Calculated properties

Compound	Symmetry	Case	Functional	Remark	Result	measured
CuAgInSn	P3m1	biaxially strained by +1% in the (101̄0) plane	r²SCAN	-	calculated bandgap 0.00 eV	-
Tl3MnF6	R-3	-	r²SCAN	-	maximum spin magnetic moment on a single atom 4.590 μB	-
Zn₃AsBi	Cmme	-	GGA-PBE	-	volume 24.3 A^3/atom	-
Sr₂ScNbO₆	Amm2	biaxially strained by -1.5% in the (010) plane	WC	-	effective mass of electrons 0.69 m0	-
AsNiO3	R-3c	-	MACE-MPA-0 (machine-learned potential)	not the ground state; doubtful: it relaxed to a cell whose proportions differ from the given one's by over 8%	bulk modulus K 132 GPa	-
ZrSnSe2Te2	-	sheet, +4.8% uniaxial strain along a shortest lattice vector	r²SCAN	-	electronic DOS in a window of about ±0.2 eV centered on the Fermi energy 0.280 states/eV per atom	-
Bi₂STe₂	-	nanosheet	PBE+D3(BJ)	doubtful	electron affinity χ 4.89 eV	-
fluorite-type nickel disilicide	-	-	GGA-PBE	-	lowest ω_opt(Γ) (< 0 if imaginary) 301.2 cm-1	-
silicon carbide (SiC)	R3m	-	GGA-PBEsol	-	formation enthalpy 0.47 eV/atom	SiC (β, cubic, F-43m): formation enthalpy = -65.3 kJ/mol, or -0.338 eV/atom (298 K)
SnCd₂F₆	Cmcm	-	r2SCAN0	-	calculated bandgap 4.56 eV	-
manganese bromide (MnBr₂)	-	nanosheet, with the lattice vectors of MnCl₂	HSE	-	electron affinity χ 3.19 eV	-
monoclinic sodium hydroxide	-	biaxially strained by +2% in the (001) plane	GGA-PBE	-	volume 11.5 A^3/atom	unstrained NaOH (P21/m): volume = 10.98 Å³/atom (diffraction)
ordered GaP₀.₅Sb₀.₅	Pmm2	-	r²SCAN	-	mass density 4.995 g cm⁻³; nearest-neighbor distance averaged over all atoms 2.488 Å; unit cell dimension a 4.097 Å; lattice constant b 4.097 Å; c-axis length 23.14 Å	-
LaYLu₂O₆	Pm	-1% [100] uniaxial strain	HSE06@PBE	-	calculated minimum direct band gap 5.374 eV	-
AuScCl4	C2/m	on the lattice of AuInCl4	PBE+D3(BJ)	-	nearest-neighbor distance averaged over all atoms 2.527 Å; mean distance between the scandium site and the 6 closest atoms 2.514 Å	-
SrMg	Pm3̄m	with the lattice vectors of SrHg	GGA-PBE	-	nearest-neighbor distance averaged over all atoms 3.481 Å; mean distance between the magnesium site and the 8 closest atoms 3.481 Å	-
InGa2AlP4	P-4m2	-	GGA-PBEsol	-	formation enthalpy -0.38 eV/atom	-
BaSrHf2O6	P4/mmm	+1.5% biaxial strain in the (001) plane	r2SCAN+rVV10	-	calculated minimum direct band gap 4.391 eV	-
ordered Hf₀.₅Ti₀.₅O₂	Pmc2₁	biaxially strained by -1.5% in the (100) plane	GGA-PBEsol	-	ε(0) 17.4	unstrained Hf0.5Ti0.5O2 (phase not stated): static permittivity = 34.6 (ceramic, furnace-cooled (low) form)
AgCu2Sn	F-43m	-	rev-vdW-DF2	-	electronic DOS in a window of about ±0.2 eV centered on the Fermi energy 0.235 states/eV per atom; mean Fermi velocity ⟨vF⟩ 11.22 10⁵ m/s	-
Sr₃Ti₂ZrO₉	P4/mmm	under an applied pressure of 8 GPa	r²SCAN	-	calculated minimum direct band gap 2.495 eV	-
ordered W₀.₅Mo₀.₅O₂	P2₁/c	-	GGA-PBEsol	-	formation enthalpy -1.99 eV/atom	-
Ti₄CN₃	Cmmm	biaxially strained by +1.6% in the (010) plane	GGA-PBE	-	electronic DOS in a window of about ±0.2 eV centered on the Fermi energy 0.370 states/eV per atom	-
palladium (Pd)	Fm3̄m	-	GGA-PBE	-	elastic stiffness coefficient c44 75.13 GPa	C44 = 71.7 GPa (at room temperature, on a single crystal)